Computed values

Q: What does DFT (PBEsol) give for trigonal CaZn2P2 (P-3m1) (remark: doubtful)?
A: The static permittivity is 19.2.

Task: estimate the DFT (PBE) result for tetragonal PbSi4C5 (I-4) (remark: doubtful).
Answer: mean electron mass 0.33 electron masses

Task: estimate the rVV10 result for alpha-SnSe (Pnma).
Answer: shear modulus (Hill average) 15.52 GPa, Young's modulus (Hill average) 39.60 GPa and Poisson's ratio (Hill average) 0.276
As measured, SnSe (Pnma) has a shear modulus of 9.7 GPa (ultrasonic pulse echo), a Young's modulus of 26.4 GPa (ultrasonic pulse echo) and a Poisson's ratio of 0.22 (α).

Q: What does DFT (PBE) give for orthorhombic InAlPSb (Pmm2)?
A: The bulk modulus is 54 GPa.

Task: estimate the DFT (PBEsol) result for trigonal GeSiO4 (P321).
Answer: computed smallest direct gap 3.877 eV

Q: What does SevenNet-l3i5 (machine-learned potential) give for orthorhombic Sc5InN6 (Cmmm)?
A: The shear modulus (Hill average) is 122.6 GPa, the Young's modulus (Hill average) is 304.5 GPa, the Poisson's ratio (Hill average) is 0.242, the longitudinal speed of sound in a polycrystal is 8.511 km/s, the transverse speed of sound in a polycrystal is 4.965 km/s and the elastic Debye temperature is 720.4 K.

Task: estimate the PET-OMat-S (machine-learned potential) result for trigonal SnReSe4 (P3m1) (remark: doubtful: it includes the strain energy of another functional's geometry).
Answer: energy of formation -0.10 eV per atom

Q: What does GFN1-xTB (tight binding) give for SnSi2 (Cm) (+2.4% uniaxial strain along [100])?
A: The volume is 24.9 Å³ per atom.

Q: What does PET-OMat-S (machine-learned potential) give for In3NTe3 (P-62m) (remark: without LO-TO splitting)?
A: The top optical phonon is 520 cm⁻¹.

Task: estimate the GFN1-xTB (tight binding) result for orthorhombic W3MoSe8 (Pmm2) (P = 6 GPa).
Answer: hole mass (harmonic mean over directions) 0.408 m_e

Task: estimate the PW91 result for monoclinic TaW5 (P2/m).
Answer: volume 16.5 Å³ per atom

Q: What does DFT (PBE) give for W3Cu (P2/m)?
A: The density of states within about 0.2 eV of the Fermi level is 0.699 states/eV per atom.

Q: What does DFT (PBEsol) give for Cd7ZnS8 (P3m1) (+1.6% biaxial strain in the (11-20) plane, other dimensions held)?
A: The mean electron mass is 0.12 electron masses.

Q: What does DFT (PBEsol) give for Pb5S2Se3 (Immm) (at 0.5 GPa)?
A: The volume is 27.0 Å³ per atom.

Task: estimate the DFT (PBEsol) result for orthorhombic PbSnSSe (Pmm2) (-4.5% [001] uniaxial strain, lateral dimensions fixed).
Answer: energy relative to the unstrained cell 13.62 meV/atom and uniaxial stress, positive in tension -3.693 GPa

Task: estimate the DFT (PBE) result for rhombohedral Cr2CN (R-3m) (AFM stacking of FM (0001) layers).
Answer: largest spin moment on one atom 2.019 μB and energy relative to the ferromagnetic start -16.42 meV per Cr atom

Task: estimate the Stillinger-Weber (force field) result for rhombohedral CdZnS2 (R3m) (remark: without LO-TO splitting).
Answer: top optical phonon 448 cm⁻¹

Q: What does DFT (PBE) give for hexagonal MoP (P63/mmc) (remark: doubtful: it includes the strain energy of another functional's geometry)?
A: The energy of formation is -0.65 eV per atom.

Q: What does rigid-ion Morse (force field) give for GeSi3O8 (C2) (+2.4% biaxial strain in the (001) plane, other dimensions held)?
A: The energy relative to the unstrained cell is 2.290 meV/atom and the mean in-plane stress, positive in tension is 0.997 GPa.

Q: What does PBE+D3(BJ) give for trigonal In3GaTeSe3 (P3m1) ((0001) biaxial strain, ε = +1.2%)?
A: The lattice constant a is 4.098 Å, the lattice constant c is 16.44 Å, the density is 5.407 g/cm³, the mean distance to the nearest neighbour is 2.665 Å, the shortest distance from Te to its first shell of neighbours is 2.688 Å and the longest distance from Te to its first shell of neighbours is 2.688 Å.

Task: estimate the GW (G₀W₀@PBE) result for rhombohedral MgSnN2 (R-3m).
Answer: computed band gap 2.86 eV
Measurements on MgSnN2 (alloy, Fm-3m) find a band gap of 2.3 eV.

Task: estimate the rev-vdW-DF2 result for monoclinic AlP2N3 (C2/m) ((001) biaxial strain, ε = -0.5%).
Answer: longest distance from N to its first shell of neighbours 1.890 Å and strain normal to the (001) plane 0.513 %

Q: What does SevenNet-l3i5 (machine-learned potential) give for B2 CoFe (Pm-3m) (-2% biaxial strain in the (001) plane) (remark: without LO-TO splitting)?
A: The top optical phonon is 186 cm⁻¹.

Task: estimate the DFT (PBEsol) result for trigonal InGa3Al2P6 (P3m1).
Answer: energy of formation -0.41 eV per atom